Mg$_{4}$OSe$_{3}$ (space group R3m) by MACE-MPA-0 (machine-learned potential) -> wavenumber of the lowest-lying optical phonon at the Brillouin zone centre (negative if imaginary) -135.4 1/cm
Zr$_{5}$SiN$_{8}$ (space group F$\bar{4}$3m) by PBEsol -> single-crystal elastic constant C44 83.38 GPa, ν (Hill average) 0.325, polycrystalline longitudinal elastic wave velocity v$_{l}$ 7.768 km/s, speed of sound (shear waves, polycrystal) 3.954 km/s, Debye temperature Θ$_{D}$ from the average sound velocity 567.9 K
Cd3HgTe4 (space group P3m1), +0.5% biaxial strain in the (0001) plane by PBEsol -> mean atomic volume 34.5 Å³/atom
SrCaTi$_{2}$O$_{6}$ (space group Cmcm), (001) in-plane biaxial strain of -1% by CHGNet 0.3.0+D3(BJ) (machine-learned potential) -> mean atomic volume 11.5 Å³/atom
SrAl$_{2}$TiO$_{6}$ (space group P4/mmm) by PBEsol -> single-crystal elastic constant C33 380.5 GPa, single-crystal elastic constant C44 117.8 GPa, ν (Hill average) 0.235, polycrystalline longitudinal elastic wave velocity v$_{l}$ 8.724 km/s, speed of sound (shear waves, polycrystal) 5.133 km/s, Debye temperature Θ$_{D}$ from the average sound velocity 791.2 K
Cd4Cr6O13 (space group I-43m) by PBE+U -> unit cell dimension a 9.098 angstrom
La2RuScO6 (space group Fm-3m) by LDA -> E$_{f}$ -3.14 eV per atom
Ta$_{2}$W$_{2}$MoS$_{10}$, ultrathin sheet by vdW-DF-cx -> electronic density of states near the Fermi level (within about 0.2 eV) 0.333 states/eV per atom
AuGaTe$_{2}$ (space group R$\bar{3}$m) by PBEsol (remark: without LO-TO splitting) -> highest optical phonon frequency at Γ 145 1/cm
AgCu$_{4}$Al$_{5}$ (space group C2/m), uniaxial [010] strain of +3.6% by PBE+D3(BJ) -> electronic density of states near the Fermi level (within about 0.2 eV) 0.222 states/eV per atom, elastic strain energy 9.305 meV/atom, uniaxial stress σ (positive in tension) 5.903 GPa
NbCrSi (space group P$\bar{6}$2m) by PBE -> density ρ 6.814 g cm⁻³, nearest-neighbor distance averaged over all atoms 2.480 angstrom, unit cell dimension a 6.638 angstrom, c 3.314 angstrom, average Cr-site bond length (4 nearest neighbors) 2.441 angstrom; vs measured: density 6.6 g/cm³ (Fe2P type, direct density measurement), a = 6.598, c = 3.359 Å (Fe2P type, X-ray diffraction)
TiTaNbC$_{3}$ (space group I4mm), (001) in-plane biaxial strain of +1.6% by PBEsol -> mean atomic volume 10.9 Å³/atom
W$_{2}$MoO$_{9}$ (space group P$\bar{3}$m1), uniaxial [0001] strain of +0.8% by HSE06@PBE -> calculated band gap 1.93 eV
NaCl-type CuBr by MACE-MPA-0 (machine-learned potential) -> mean atomic volume 19.8 Å³/atom; vs measured: CuBr (F-43m): volume 23.03 Å³/atom (diffraction)
InAlO$_{3}$ (space group R3c), under uniaxial strain of +2% in the [1$\bar{1}$00] direction, other dimensions fixed by PBEsol -> elastic strain energy 4.404 meV/atom, uniaxial stress σ (positive in tension) 7.094 GPa
CdZnGe$_{4}$O$_{10}$ (space group Amm2) by PBEsol -> average electron effective mass 0.21 m0
ordered Hf$_{0.5}$Ti$_{0.5}$C (space group Pmmn) by PBE -> longest C bond length in the first coordination shell 2.315 angstrom
MgNd (space group P4/mmm), -1% biaxial strain in the (001) plane by PBEsol (remark: doubtful: the cell may not be fully relaxed) -> elastic strain energy 37.76 meV/atom, mean biaxial stress (tension positive) -0.359 GPa
NaLiTaNbO$_{6}$ (space group R3) by SevenNet-l3i5+D3(BJ) (machine-learned potential) -> bulk modulus B$_{0}$ 88 GPa
α-quartz SiO$_{2}$ (space group P3$_{1}$21), uniaxial [0001] strain of -2% by non-SCC DFTB (tight binding) -> elastic strain energy 1.048 meV/atom, uniaxial stress σ (positive in tension) -1.396 GPa
CuAg2AuSn2 (space group P-3m1) by PBE -> E$_{f}$ 0.09 eV per atom
InSe (space group Pnnm) by PET-OMAD-S (machine-learned potential) -> VRH shear modulus G 17.54 GPa, Young's modulus (Voigt–Reuss–Hill average) 44.05 GPa, highest phonon frequency at q = 0 for the cell used in the calculation 219.4 1/cm, ν (Hill average) 0.256, polycrystalline longitudinal elastic wave velocity v$_{l}$ 2.916 km/s, speed of sound (shear waves, polycrystal) 1.670 km/s
CdZnSi (space group P-6m2), at 4 GPa by PBE -> mean atomic volume 18.2 Å³/atom
ordered Sn$_{0.25}$Si$_{0.75}$C (space group Amm2) by r2SCAN -> mean atomic volume 11.7 Å³/atom